CrAl₃ [I4/mmm] by r2SCAN (remark: not the ground state; doubtful) -> cell volume per atom 14.7 Å^3/atom
HfTiZr2O2 [P1] by r2SCAN+SOC -> electronic density of states near the Fermi level (within about 0.4 eV) 0.326 states/eV per atom
KLaTi₂O₆ [C2/m] by r2SCAN -> E_f -3.29 eV/atom
Cu₃AgGa₂Al₂Te₈ [C2], biaxial ε_∥ = +0.8%, (001) plane by SevenNet-l3i5 (machine-learned potential) -> cell volume per atom 29.2 Å^3/atom
Ca₂LaYMg₄Si₄ [C2/m] by PBEsol -> electronic density of states near the Fermi level (within about 0.4 eV) 0.353 states/eV per atom, G_H 45.88 GPa, E_Hill 109.0 GPa, VRH Poisson's ratio 0.187, v_L (polycrystal) 6.027 km/s, shear sound speed (polycrystalline) 3.738 km/s
AgCuSe [P63/mmc] by LDA -> cell volume per atom 16.4 Å^3/atom [experimental value: AgCuSe (Pmmn): volume = 17.57 Å³/atom (diffraction)]
UReB₃ [P6₃/mmc] by HSE06 -> cell volume per atom 11.1 Å^3/atom [experimental value: volume = 11.40 Å³/atom (diffraction)]
C₂HgN₂ [I-42d], under 6 GPa by rev-vdW-DF2 -> hole effective mass m_h* harmonically averaged over directions 2.793 mₑ
C₄Te₆ [P2₁/c], under 4 GPa by HSE06+D3(BJ) -> cell volume per atom 21.5 Å^3/atom
Na2O [Fd-3m], -2% biaxial strain in the (111) plane by r2SCAN -> calculated minimum direct band gap 1.510 eV
CaMnRuSi₂ [I-4m2], spin spiral with a rotation angle of 120° by PBEsol -> electronic density of states near the Fermi level (within about 0.4 eV) 0.666 states/eV per atom, highest spin moment of any atom 2.141 μ_B, energy relative to the ferromagnetically initialized state 143.5 meV per Mn atom
Ge₃Si₂C [P3m1] by GFN1-xTB (tight binding) -> electronic density of states near the Fermi level (within about 0.4 eV) 0.197 states/eV per atom